DFT-LDA run on epsilon-indium monoselenide, two-dimensional crystal, 2L finished: electron affinity = 4.9 eV; vs measured: InSe (layered, R3m): electron affinity 4.45 eV (few layers)
rVV10 run on K3Au3Sb2 (R-3m), Se substituting for Sb, 1 in 8 (remark: doubtful: it includes the strain energy of another functional's geometry) finished: substitution energy E_sub = -0.1 eV
r2SCAN meta-GGA run on Cu2AgSn (Fm-3m) finished: cell volume per atom = 16 Å³ per atom
DFT (PBEsol) run on ZnF2 (zinc fluoride), (001) thin film, thickness ~8 Å, Cd replacing the outermost Zn atoms finished: calculated band gap = 2.7 eV
DFT (PBE) run on Sn2ZrPtS8, two-dimensional crystal (remark: doubtful: it includes the strain energy of another functional's geometry) finished: mixing energy relative to isostructural SnPtS4 and SnZrS4 sheets = 28.73 meV/atom
MACE-MPA-0 (machine-learned potential) run on BaSrTiNbO6 (F-43m) finished: polycrystalline shear wave velocity = 3.940 km s⁻¹, θD^el = 549.8 K
PBE+D4 run on rhombohedral Sb2Se3 (R-3m), sheet, 1 layer finished: electron affinity = 4.8 eV; vs measured: Sb2Se3 (Pnma): electron affinity 4.15 eV
DFT-LDA run on Ta2S5 (C2/m) (remark: doubtful: it includes the strain energy of another functional's geometry) finished: E_form = -1.0 eV/atom
DFT (PBEsol) run on AsN (arsenic nitride), two-dimensional crystal finished: electron affinity = 3.3 eV
DFT (PBEsol) run on cotunnite strontium fluoride(001) surface, 14.8 Å thick film finished: VBM depth below vacuum = 7.2 eV; vs measured: SrF2 (Fm-3m): ionisation energy 10.96 eV (printed as work function, counted from valence band top)
DFT (PBEsol) run on Li4Cd2SiGeO8 (Pm) finished: calculated maximum gap around the Fermi energy = 2.651 eV, calculated E_gap (HOMO-LUMO) = 2.651 eV
DFT (PBE) run on RbKGeF6(11-20) surface (P3m1), 5.9 Å thick film finished: VBM depth below vacuum = 7.5 eV
HSE06 hybrid DFT run on TaNbAs2 (Imm2), (010) surface, 3.4 Å film finished: calculated band gap = 0.3 eV
DFT-LDA run on Ta2NbC3(001) surface (Immm), 4.7 Å thick film (remark: doubtful: it includes the strain energy of another functional's geometry) finished: surface energy per unit area = 4.1 J/m^2
DFT (PBEsol) run on InAlAsSb (R3m), phosphorus-on-arsenic substitution, 1 in every 7 substituted finished: substitution energy E_sub = 0.0 eV
PBE0@PBE run on HfO2 (hafnium oxide) (P4_2/nmc), (100) surface, 10.7 Å thick film finished: VBM depth below vacuum = 7.3 eV
r2SCAN meta-GGA run on CsTlClI (P4mm), (110) surface, 13.7 Å film finished: calculated band gap = 3.4 eV
DFT (PBEsol) run on ZnSiCS(11-20) surface (R3m), 8.2 Å thick film finished: VBM depth below vacuum = 4.9 eV
PET-OMat-S (machine-learned potential) run on MgCdZn3S5 (R3m), (11-20) surface, 3.8 Å film finished: surface energy per unit area = 0.3 J/m^2
MACE-MPA-0 (machine-learned potential) run on AgCuIn4 (I422), (100) surface, 13.7 Å film finished: surface energy per unit area = 0.5 J/m^2
r2SCAN meta-GGA run on TiBi2AlO6(11-20) surface (R-3), 11.1 Å thick film finished: calculated band gap = 1.5 eV
DFT-LDA run on indium antimonide-I finished: unit cell dimension a = 6.461 Å, density = 5.827 g/cm^3, nearest-neighbor distance averaged over all atoms = 2.798 Å, shortest interatomic distance d_min = 2.798 Å; vs measured: a = 6.48 Å (cubic), density 5.78 g/cm³ (cubic)
DFT (PBEsol) run on ZnInAlO4(11-20) surface (R3m), 4.9 Å thick film (remark: doubtful: it includes the strain energy of another functional's geometry) finished: surface energy per unit area = 1.5 J/m^2
WC run on Sr2Co2O5 (P4/mmm) finished: maximum local spin moment = 2.182 Bohr magnetons; vs measured: SrCoO2.5 (Ima2): ordered moment 3.12 μB (for Co, give or take 0.13, the larger of two, on the octahedral site, at 10 K, by neutron diffraction, on a powder)